First-principles data

## (010)-oriented lutetium tantalate surface (space group Pc), thickness t = 10.2 Å
GGA-PBE results
calculated lowest direct bandgap: 4.731 eV

## Ge$_{7}$C (space group P$\bar{4}$3m), neutral Ge vacancy (next to 4 Ge), in the germanium-rich limit, using a cell of 32 atoms
GGA-PBEsol results
E$_{f}$: 1.20 eV

## HfTi$_{2}$CN$_{2}$ (space group P3m1), Ti-site Nb (next to 6 N), +1% equibiaxial strain parallel to (0001), Nb doping level 12.5%
GGA-PBE results
a-axis lattice constant: 3.147 Å
c-axis length: 7.537 Å
avg. dopant–NN distance (6 neighbors): 2.206 Å
lattice volume change on a per-atom basis: 0.363 %

## Rb$_{4}$B$_{4}$Se$_{5}$S$_{7}$ (space group P1)
HSE06@PBE results
calculated energy gap: 2.94 eV

## SnHfSe$_{4}$ (space group P2/m)
GGA-PBE results
remark: doubtful: it includes the strain energy of another functional's geometry
heat of formation: -0.77 eV/atom

## Pt$_{3}$NiFeY (space group P$\bar{6}$m2)
GGA-PBEsol results
volume: 16.2 A^3/atom

## (110)-oriented NiCoFe$_{2}$ surface (space group Pmmm), thickness t = 6.2 Å
GGA-PBE results
mean distance to the closest neighbouring atom: 2.417 Å
z$_{max}$ − z$_{min}$ of the slab's atomic positions: 4.210 Å
separation of the closest pair of atoms: 2.361 Å

## (001)-oriented o-zirconium ruthenium phosphide surface, thickness t = 10.9 Å
SevenNet-0 (machine-learned potential) results
E$_{surf}$: 1.62 J m-2

## MnP-type PtGe (space group Pnma)
DFT-LDA results
electronic density of states near the Fermi level (within about 0.2 eV): 0.253 states/eV per atom

## ZrPI (space group P3m1), sheet, 4 layers
PBE+D3(BJ) results
mean distance to the closest neighbouring atom: 2.695 Å
out-of-plane distance between the outermost atoms: 22.20 Å
mean spacing of neighbouring layers: 6.299 Å

## (11$\bar{2}$0)-oriented ZnHgCdTe$_{3}$ surface (space group P3m1), thickness t = 9.0 Å
GGA-PBEsol results
ionization potential (IP): 5.13 eV

## ZrOS (space group P213)
DFT-LDA results
volume: 15.0 A^3/atom
experiment: volume 15.40 Å³/atom (diffraction)